Calculated properties

Within r²SCAN+rVV10, ordered Cs0.5K0.5CdCl3 (Cmcm) is found to have a volume of 26.8 Å³/atom.
As measured, CeZnB5O10 (P21/c) has a volume of 9.29 Å³/atom (diffraction). Within r²SCAN+U, CeZnB5O10 (P21/c) is found to have a volume of 9.3 Å³/atom.
Within DFT-r2SCAN, Al2Au2Pd (Cmc21) is found to have a volume of 16.0 Å³/atom.
Sc2YO4 (Cmcm) was studied in DFT-r2SCAN, where its volume equals 11.8 Å³/atom.
Within r²SCAN+rVV10, HfBa2Te2S2 (I4/mmm) is found to have a volume of 31.0 Å³/atom.
Bi2AuPd3Sb6 (R-3) was studied in DFT-r2SCAN, where its volume equals 24.3 Å³/atom.
Within DFT-r2SCAN, KFePd3O8 (Cm) is found to have a volume of 11.7 Å³/atom.
SnGaAu2La (P4/nmm) was studied in DFT-r2SCAN, where its volume equals 22.5 Å³/atom.
Measurements on K2Cr4O13 (Pc) find a volume of 15.71 Å³/atom (173 K, diffraction). K2Cr4O13 (Pc) was studied in DFT-r2SCAN, where its volume equals 15.8 Å³/atom.
Within r²SCAN+rVV10, RbPmMgBr6 (P-31c) is found to have a volume of 36.1 Å³/atom.
As measured, Cr2Na3P3S12 (P21/c) has a volume of 23.59 Å³/atom (diffraction). Cr2Na3P3S12 (P21/c) was studied in DFT-r2SCAN, where its volume equals 24.0 Å³/atom.
Co2VO7P (Cm) was studied in r²SCAN+U, where its volume equals 11.4 Å³/atom.
YLaGe2 (Pmc21) was studied in DFT-r2SCAN, where its volume equals 25.0 Å³/atom.
NpCr2Ge2 (Immm) was studied in DFT-r2SCAN, where its volume equals 18.4 Å³/atom.
Within DFT-r2SCAN, RbAcPd2H6 (C2/c) is found to have a volume of 17.1 Å³/atom.
Within DFT-r2SCAN, YCs2F5 (P4/mmm) is found to have a volume of 25.2 Å³/atom.
Within DFT-r2SCAN, In4Ag4La3 (Immm) is found to have a volume of 25.3 Å³/atom.
Within r²SCAN+U, CaCrC2O6 (P-1) is found to have a volume of 11.2 Å³/atom.
Within r²SCAN+rVV10, C26H26N2S4 (P1) is found to have a volume of 9.9 Å³/atom.
In the lab, C3H7N3O3S (P21/c) shows a volume of 10.44 Å³/atom (298 K, diffraction). C3H7N3O3S (P21/c) was studied in r²SCAN+rVV10, where its volume equals 9.4 Å³/atom.
Within r²SCAN+rVV10, GaLaBa2Se5 (Cmc21) is found to have a volume of 30.3 Å³/atom.
ZnIr3Mg2 (P63/mmc) was studied in DFT-r2SCAN, where its volume equals 16.0 Å³/atom.
Within DFT-r2SCAN, Al2Au12Ca5 (C2/m) is found to have a volume of 20.9 Å³/atom.
Li2CsSeBr (I4mm) was studied in r²SCAN+rVV10, where its volume equals 26.7 Å³/atom.